Simulation summary

PBEsol+SOC predicts that PdPtNi8 (P4/m) has a calculated band gap of 0.00 eV. DFT-PBEsol predicts that rhombohedral Cd$_3$Zn$_2$S$_4$Se (R3m) (-0.5% uniaxial strain along [11-20]) (remark: without LO-TO splitting) has a highest zone-center phonon of 330 cm-1. PBEsol0+SOC gives orthorhombic Al$_4$GeHfO$_{10}$ (Amm2) (at 10 GPa) a calculated smallest direct gap of 7.041 eV. Tersoff (force field) predicts that zincblende SiGe (F$\bar{4}$3m) (+2.4% biaxial strain in the (111) plane) has a volume of 22.1 Å³/atom. optB88-vdW predicts that trigonal In$_2$ZrF$_6$ (P$\bar{3}$m1) (-1.2% biaxial strain in the (0001) plane) (remark: without LO-TO splitting) has a highest zone-center phonon of 556 cm-1. rev-vdW-DF2 predicts that tetragonal SnSi$_7$ (I$\bar{4}$2m) has a calculated smallest direct gap of 0.619 eV. DFT-PBEsol gives monoclinic Ag$_2$HgPbSTe$_3$ (Cm) a bulk modulus of 45 GPa. r2SCAN+SOC gives rhombohedral TiMoCN (R$\bar{3}$m) a density of states within about 0.2 eV of the Fermi level of 0.482 states/eV per atom. DFT-PBEsol predicts that rhombohedral La$_2$ZnNiO$_6$ (R$\bar{3}$) has a lowest optical phonon at the zone centre (negative if imaginary) of 67.66 cm⁻¹. HISS predicts that In2BiSbS4 (P2/m) has a volume of 26.0 Å³/atom. DFT-PBEsol predicts that PbSnSSe (R3m) (-3% biaxial strain in the (0001) plane, other dimensions held) has a calculated band gap of 0.00 eV. DFT-r2SCAN gives rhombohedral GaAlSb$_2$ (R3m) (at 1 GPa) a lattice constant a of 4.331 Å, a lattice constant c of 21.20 Å, a density of 4.920 g/cm³, a mean distance to the nearest neighbour of 2.648 Å, a shortest distance from Sb to its first shell of neighbours of 2.644 Å and a longest distance from Sb to its first shell of neighbours of 2.662 Å. AM05 predicts that tetragonal NbPd$_4$ (I4/m) has a volume of 14.9 Å³/atom. DFT-r2SCAN predicts that ZrV5W2 (I4/mmm) has a density of states within about 0.2 eV of the Fermi level of 1.490 states/eV per atom. BEEF-vdW gives orthorhombic Zr$_2$PtPd (Amm2) a formation energy of -0.83 eV/atom. DFT-PBEsol predicts that cinnabar cadmium(II) telluride has a volume of 30.3 Å³/atom. In experiments on CdTe (F-43m), the volume is 34.01 Å³/atom (diffraction).